Simulation summary

| Compound | Symmetry | System | Theory | Remark | Result | lab value |
|---|---|---|---|---|---|---|
| TiWS3Se | P3m1 | - | r2SCAN+D3(BJ) | - | density of states within about 0.4 eV of the Fermi level 0.257 states/eV per atom; shear modulus (Hill average) 31.42 GPa; Young's modulus (Hill average) 78.84 GPa; elastic constant C11 195.5 GPa; elastic constant C12 55.68 GPa; elastic constant C13 9.75 GPa | - |
| TiCrSb | Pnma | - | AM05 | - | density of states within about 0.4 eV of the Fermi level 0.897 states/eV per atom; largest spin moment on one atom 1.677 μB | - |
| Au4In3Sn3Sb2 | R3m | - | optB88-vdW | - | density of states within about 0.4 eV of the Fermi level 0.433 states/eV per atom | - |
| IrCo2Ni2 | P4/n, no. 85 | - | BEEF-vdW | - | density of states within about 0.4 eV of the Fermi level 1.355 states/eV per atom; spin polarisation near the Fermi level -31.78 %; largest spin moment on one atom 1.713 μB | - |
| Hf2Sn3Te10 | P-3m1, no. 164 | +2% isotropic strain within the (0001) plane | r2SCAN+D3(BJ) | - | density of states within about 0.4 eV of the Fermi level 0.286 states/eV per atom; energy relative to the unstrained cell 6.026 meV/atom; mean in-plane stress, positive in tension 1.484 GPa | - |
| iron monophosphide | I4/mmm, no. 139 | - | LDA+U | - | density of states within about 0.4 eV of the Fermi level 0.699 states/eV per atom; largest spin moment on one atom 3.213 μB | FeP (MnP-type orthorhombic, helimagnetic, Pnma): ordered moment = 0.37 μB (for Fe, neutron diffraction) |
| Ga6AlNSb6 | Imm2, no. 44 | - | HSE06 hybrid DFT | - | density of states within about 0.4 eV of the Fermi level 0.052 states/eV per atom | - |
| Ti5Pd2NiSi8 | Pm, no. 6 | - | rSCAN | - | density of states within about 0.4 eV of the Fermi level 0.427 states/eV per atom | - |
| SnSiMn6Ge4 | P6/mmm | - | r2SCAN meta-GGA | doubtful | density of states within about 0.4 eV of the Fermi level 0.368 states/eV per atom | - |
| MnGeSe4 | P2/m, no. 10 | AFM stacking of FM (100) layers | DFT-LDA | - | density of states within about 0.4 eV of the Fermi level 0.444 states/eV per atom; largest spin moment on one atom 2.602 μB | - |
| Hf5TiRh8In2 | P2/m, no. 10 | under biaxial strain of +2.4% in the (100) plane, other dimensions fixed | r2SCAN meta-GGA | - | density of states within about 0.4 eV of the Fermi level 0.636 states/eV per atom; energy relative to the unstrained cell 21.37 meV/atom; mean in-plane stress, positive in tension 7.901 GPa | - |
| Co2Pt2Ni3Al7 | P4/mmm, no. 123 | -1% isotropic strain within the (001) plane | HSE06 hybrid DFT | - | density of states within about 0.4 eV of the Fermi level 0.263 states/eV per atom; energy relative to the unstrained cell 1.443 meV/atom; mean in-plane stress, positive in tension -2.278 GPa | - |
| FeNi9Cu2 | P4/mmm, no. 123 | uniaxially strained by +2.4% along [001] | LAK | - | density of states within about 0.4 eV of the Fermi level 0.805 states/eV per atom; spin polarisation near the Fermi level -66.47 %; largest spin moment on one atom 3.197 μB | - |
| GePb5C5Sn | Pmm2, no. 25 | - | TM | - | density of states within about 0.4 eV of the Fermi level 0.174 states/eV per atom | - |
| RbCoGaF6 | P-31m, no. 162 | - | DFT (PBEsol) | - | density of states within about 0.4 eV of the Fermi level 0.464 states/eV per atom; spin polarisation near the Fermi level -88.99 %; largest spin moment on one atom 2.741 μB; energy relative to the P312 order 94.33 meV/atom | - |
| CoAuCuBi3 | P-3m1 | -0.8% biaxial strain in the (11-20) plane | DFT (PBEsol) | - | density of states within about 0.4 eV of the Fermi level 0.651 states/eV per atom; energy relative to the unstrained cell 1.110 meV/atom; mean in-plane stress, positive in tension -0.972 GPa | - |
| MnGaGe | P4/nmm, no. 129 | NM calculation | DFT-LDA | - | density of states within about 0.4 eV of the Fermi level 0.993 states/eV per atom | - |
| HfIr6Ge6 | P6/mmm, no. 191 | - | HSE06 hybrid DFT | - | density of states within about 0.4 eV of the Fermi level 0.183 states/eV per atom | - |
| Sr4In2N | I41/amd | - | SOGGA | - | density of states within about 0.4 eV of the Fermi level 0.454 states/eV per atom | - |
| Hf6AlGa2N3 | C2/m, no. 12 | - | DFT (PBEsol) | - | density of states within about 0.4 eV of the Fermi level 0.335 states/eV per atom; shear modulus (Hill average) 92.65 GPa; Young's modulus (Hill average) 233.7 GPa; Poisson's ratio (Hill average) 0.261; longitudinal speed of sound in a polycrystal 4.968 km/s; transverse speed of sound in a polycrystal 2.824 km/s | - |
| Ta2As2SO | P-1, no. 2 | - | DFT (PBEsol) | - | density of states within about 0.4 eV of the Fermi level 0.393 states/eV per atom | - |
| Al3VC2P2 | P-3m1, no. 164 | keeping the Ti3VC2P2 lattice | r2SCAN meta-GGA | - | density of states within about 0.4 eV of the Fermi level 0.331 states/eV per atom | - |
| TaCu6Al5 | Cmmm, no. 65 | +0.8% isotropic strain within the (001) plane | HSE06 hybrid DFT | - | density of states within about 0.4 eV of the Fermi level 0.304 states/eV per atom; energy relative to the unstrained cell 0.743 meV/atom; mean in-plane stress, positive in tension 0.913 GPa | - |
| CrPt6Au | P4/mmm, no. 123 | NM calculation | WC | - | density of states within about 0.4 eV of the Fermi level 1.258 states/eV per atom | - |